Formula, Symmetry, Functional, Result, measured
orthorhombic SrK2Cl4, "Pbam, no. 55", r2SCAN+rVV10 shifted to the HSE06 gap, refractive index extrapolated to infinite wavelength 1.59; electronic dielectric constant 2.51; real refractive index (589 nm) 1.60; optical birefringence (λ → ∞) 0.006; birefringence at a wavelength of 589 nm 0.007; Abbe coefficient 50, -
monoclinic ErNdK2Te4, "P2/m, no. 10", r2SCAN+rVV10 shifted to the HSE06 gap, refractive index extrapolated to infinite wavelength 2.51; electronic dielectric constant 6.31; real refractive index (589 nm) 2.84; optical birefringence (λ → ∞) 0.186; birefringence at a wavelength of 589 nm 0.348; direct optical absorption onset E_onset at 1 μm⁻¹ 2.64 eV, -
Zn2Pt3O8, C2/m, r2SCAN shifted to the HSE06 gap, refractive index extrapolated to infinite wavelength 2.42; electronic dielectric constant 5.88; real refractive index (589 nm) 2.55; optical birefringence (λ → ∞) 0.256; birefringence at a wavelength of 589 nm 0.294; Abbe coefficient 14, -
Pa2O5H2, Cmmm, r2SCAN shifted to the HSE06 gap with spin–orbit coupling, refractive index extrapolated to infinite wavelength 1.96; electronic dielectric constant 3.84; real refractive index (589 nm) 2.01; optical birefringence (λ → ∞) 0.159; birefringence at a wavelength of 589 nm 0.170; Abbe coefficient 30, -
rhombohedral NpCs6O6, "R-3, no. 148", r2SCAN shifted to the HSE06 gap, refractive index extrapolated to infinite wavelength 1.83; electronic dielectric constant 3.35; real refractive index (589 nm) 1.86; optical birefringence (λ → ∞) 0.014; birefringence at a wavelength of 589 nm 0.017; Abbe coefficient 32, -
monoclinic SnNp2Cs2Se6, "C2/m, no. 12", r2SCAN+rVV10 shifted to the HSE06 gap, refractive index extrapolated to infinite wavelength 2.54; electronic dielectric constant 6.47; real refractive index (589 nm) 2.55; optical birefringence (λ → ∞) 0.404; birefringence at a wavelength of 589 nm 0.223; direct optical absorption onset E_onset at 1 μm⁻¹ 1.46 eV, -
trigonal VLiRbCl6, "P312, no. 149", r2SCAN+U+rVV10 shifted to the HSE06 gap, refractive index extrapolated to infinite wavelength 1.82; electronic dielectric constant 3.32; real refractive index (589 nm) 1.93; optical birefringence (λ → ∞) 0.015; birefringence at a wavelength of 589 nm 0.042; direct optical absorption onset E_onset at 1 μm⁻¹ 2.46 eV, -
tetragonal TlInSe2, I4/mcm, r2SCAN+rVV10 shifted to the HSE06 gap, refractive index extrapolated to infinite wavelength 2.93; electronic dielectric constant 8.58; real refractive index (589 nm) 3.39; optical birefringence (λ → ∞) 0.115; birefringence at a wavelength of 589 nm 0.005; direct optical absorption onset E_onset at 1 μm⁻¹ 2.26 eV, "refractive index 3.26 (at 1150 nm, along c, Sellmeier fit to earlier ellipsometry data)"